DFT results

* LaRhS$_{3}$ (Pnma): r2SCAN+rVV10 heat of formation -1.59 eV/atom
* O$_{12}$Sb$_{6}$W (R-3): r2SCAN shear modulus 13 GPa, elastic modulus 32 GPa
* majindeite (Mg$_{2}$Mo$_{3}$O$_{8}$), temperature: 300: Boltzmann equation in r2SCAN isotropic average of the lattice thermal conductivity at 300 K at the r2SCAN level 19.0 W m-1 K-1, lowest directional κ$_{L}$ at 300 K (r2SCAN, phonon BTE) 12.12 W m-1 K-1, highest-to-lowest directional ratio of lattice thermal conductivity κ$_{l}$ at 300 K obtained by solving the BTE with r2SCAN force constants 1.85, average relative linewidth ⟨Γ/ω⟩ at 300 K from the r2SCAN phonon Boltzmann equation 0.80 %, wave-like tunneling fraction of the lattice thermal conductivity at 300 K from the Boltzmann transport equation with r2SCAN 2.00 %
* MgO$_{8}$Si$_{2}$Sr$_{3}$ (C2/c): r2SCAN atomic volume 12.8 Å^3/atom; vs experimental value: MgO8Si2Sr3 (P21/c): volume 12.78 Å³/atom (diffraction)
* ordered Sn$_{0.5}$Si$_{0.5}$S$_{2}$ (C2/m): r2SCAN+rVV10 heat of formation -0.59 eV/atom
* MnO$_{6}$V$_{2}$ (P4$_{2}$/mnm): r2SCAN+U, with HSE06's ε∞ max. Gamma-point phonon frequency (incl. LO/TO splitting) 793 cm-1, greatest of the three principal refractive indices 2.98
* AsSc$_{4}$Se$_{3}$ (P-3m1), (01-11) surface: PBEsol surface formation energy 1.01 J/m^2
* AuPt$_{2}$Sr$_{2}$ (Immm): r2SCAN density 10.64 g/cm3, formation energy with respect to competing phases 19 meV/atom, cohesion energy 4.54 eV/atom, electronic density of states at the Fermi level N(E$_{F}$) 0.32 per eV per atom
* Br$_{2}$NiPtSe$_{2}$ (P-3m1): r2SCAN+rVV10 shear modulus 19 GPa, elastic modulus 49 GPa
* Mo$_{3}$Si$_{4}$ (I4/mmm), (001) surface: r2SCAN surface formation energy 2.36 J/m^2
* InGaSe3 (C2/m): r2SCAN+rVV10 shear modulus 22 GPa, elastic modulus 59 GPa
* Si$_{3}$Zr$_{2}$ (Pmmn): r2SCAN shear modulus 99 GPa, elastic modulus 238 GPa